First-principles data

According to r2SCAN meta-GGA, wurtzite Al0.75Sc0.25N with Mg on 4.17% of the cation sites and Zr on 4.17% of the cation sites (stress-free, one quasi-random Al32Sc12Zr2Mg2N48 cell) (remark: not checked against measurements) has a lattice constant a of 3.259 Å and a lattice constant c of 5.022 Å.
According to GGA-PBEsol, a periodic (110) heterostructure of rutile-structured TiO2 and SnO2 (alternating layers 1 and 3 cation planes thick, no external stress, space group Pm, ideal rutile setting with a ≤ b) (remark: not checked against measurements) has a lattice constant a of 4.743 Å, a lattice constant b of 4.743 Å, a lattice constant c of 3.152 Å, a volume per formula unit of 35.45 Å³ and a largest deviation of a cell angle from 90° of 0.6 degrees.
According to r2SCAN meta-GGA, B2 ScPt in Pm-3m (remark: the lattice has imaginary phonons at 295 K in one or more functionals) has a lattice constant a of 3.284 Å. When it is measured, a = 3.27 Å (diffraction).
According to r2SCAN meta-GGA, polar orthorhombic (Pca21) Hf0.5Zr0.5O2 with Ce on 12.5% of the cation sites ((111) film, -2% biaxial strain, one Hf14Zr14Ce4O64 SQS) (remark: not checked against measurements) has a lattice constant a of 5.252 Å, a lattice constant b of 5.077 Å and a lattice constant c of 5.119 Å.
According to GGA-PBEsol, Ca-doped layered hexagonal ZnO (50% of cation sites, layers held flat) (fully relaxed, single Zn24Ca24O48 SQS) (remark: not checked against measurements) has a lattice constant a of 3.670 Å and a lattice constant c of 4.658 Å.
At the r2SCAN meta-GGA level, polar orthorhombic ZrO2 (Pca2₁) with N on 3.12% of anion sites, charge-compensated by vacancies on 1.56% of O sites ((111) film, biaxial misfit strain +2%, Zr32O61N2 computational cell) (remark: not checked against measurements) shows a lattice constant a of 5.328 Å, a lattice constant b of 5.121 Å and a lattice constant c of 5.139 Å.
At the r2SCAN+rVV10 level, the 8-formula-unit BaTiO3 perovskite supercell with 6 Ca substituted for Ba (one special quasirandom structure relaxed to zero stress, space group P42mc, pseudocubic a ≤ b ≤ c) (remark: not checked against measurements) shows a lattice constant a of 3.855 Å, a lattice constant b of 3.855 Å, a lattice constant c of 3.908 Å and a volume per formula unit of 58.08 Å³.
According to GGA-PBEsol, La-doped polar orthorhombic Hf0.5Zr0.5O2 (Pca2₁) with La on 6.25% of cation sites and charge-compensating vacancies on 1.56% of O sites ((001) film, -3% biaxial strain, one Hf15Zr15La2O63 SQS) (remark: not checked against measurements) has a lattice constant a of 5.113 Å, a lattice constant b of 4.908 Å and a lattice constant c of 5.218 Å.
According to DFT-LDA, boron-doped wurtzite GaN (8.33% of cation sites) ((0001) film, +3% biaxial strain, one Ga44B4N48 SQS) (remark: not checked against measurements) has a lattice constant a of 3.194 Å and a lattice constant c of 4.985 Å.
According to DFT-LDA, perovskite SrTiO3 with 1 Zr for Ti in 4 formula units ((110) film at 0% biaxial strain, space group P1, pseudocubic axes a ≤ b) (remark: not checked against measurements; for one orientation of the dopants) has a lattice constant a of 3.895 Å, a lattice constant b of 3.913 Å, a lattice constant c of 3.908 Å, a volume per formula unit of 59.57 Å³, a mean bond angle at the anions that join octahedra of 165.1 degrees and a largest deviation of a cell angle from 90° of 0.2 degrees.
At the GGA-PBEsol level, polar orthorhombic (Pca21) ZrO2 with Ce on 9.38% of the cation sites (fully relaxed, single Zr29Ce3O64 SQS) shows a lattice constant a of 5.281 Å, a lattice constant b of 5.090 Å and a lattice constant c of 5.115 Å.
At the DFT-LDA level, zinc blende GaN with Zn on 25% of the cation sites and Si on 25% of the cation sites (stress-free, one quasi-random Ga24Zn12Si12N48 cell) (remark: not checked against measurements) shows a lattice constant a of 4.390 Å.